cubic double perovskite NbYBa$_2$O$_6$, -0.75% uniaxial strain along [111] by HSE06@PBE -> calculated lowest direct band-gap energy E$_{dir}$ 4.790 eV; vs experimental value: unstrained NbYBa2O6 (Fm-3m): band gap = 3.8 eV (powder, diffuse reflectance)
Si$_9$C [Imm2], +2.25% shear strain between [001] and [010] by GFN1-xTB (tight binding) (remark: doubtful: the gap is so narrow that the bands may be crossed or inverted) -> calculated lowest direct band-gap energy E$_{dir}$ 0.137 eV
Cd6Se5Te [R3], +3% uniaxial strain along [0001], other dimensions held by PBE0@PBE -> calculated lowest direct band-gap energy E$_{dir}$ 1.960 eV
K4AgAuSbAs [Cm], +1.5% biaxial strain in the (001) plane by B3PW91 -> calculated lowest direct band-gap energy E$_{dir}$ 2.186 eV
BiCoTi [F-43m], on the lattice of ZrCoBi by WC -> calculated lowest direct band-gap energy E$_{dir}$ 1.410 eV
TiPbCl$_3$I$_3$, two-dimensional (2D) nanosheet by WC -> calculated lowest direct band-gap energy E$_{dir}$ 1.356 eV
AlTlF$_4$ [I4/mcm], -0.75% biaxial strain in the (110) plane by HSE06@PBE -> calculated lowest direct band-gap energy E$_{dir}$ 5.312 eV
ordered GeS$_{0.25}$Se$_{0.25}$Te$_{0.5}$ [Pm] by GW (G0W0@PBE) -> calculated lowest direct band-gap energy E$_{dir}$ 0.751 eV
TiZrHfGeO$_8$ [I-4] by HSE06 hybrid DFT -> calculated lowest direct band-gap energy E$_{dir}$ 5.151 eV
SnGeSiN$_4$ [Pm], -1% uniaxial strain along [100] by HSE06@PBE -> calculated lowest direct band-gap energy E$_{dir}$ 3.006 eV
TaAlBa$_2$O$_6$ [Fm-3m] by GW (G0W0@PBE) -> calculated lowest direct band-gap energy E$_{dir}$ 5.228 eV
GaSc$_2$YN$_4$ [P4/mmm] by r2SCAN0 -> calculated lowest direct band-gap energy E$_{dir}$ 2.370 eV
BaSnZr2O6 [P4/mmm] by DFT (PBE) -> calculated lowest direct band-gap energy E$_{dir}$ 3.158 eV
Sb2Se3 [Pnma] by PBE+D3(BJ) -> calculated lowest direct band-gap energy E$_{dir}$ 0.814 eV; vs experimental value: smallest direct gap = 1.22 eV
SbAlSe$_2$Te [R3m], on the lattice of SbScSe2Te by HSE06 hybrid DFT -> calculated lowest direct band-gap energy E$_{dir}$ 0.718 eV
ordered Si$_{0.5}$Ge$_{2.5}$N$_4$ [I-4] by DFT (PBEsol) -> calculated lowest direct band-gap energy E$_{dir}$ 2.166 eV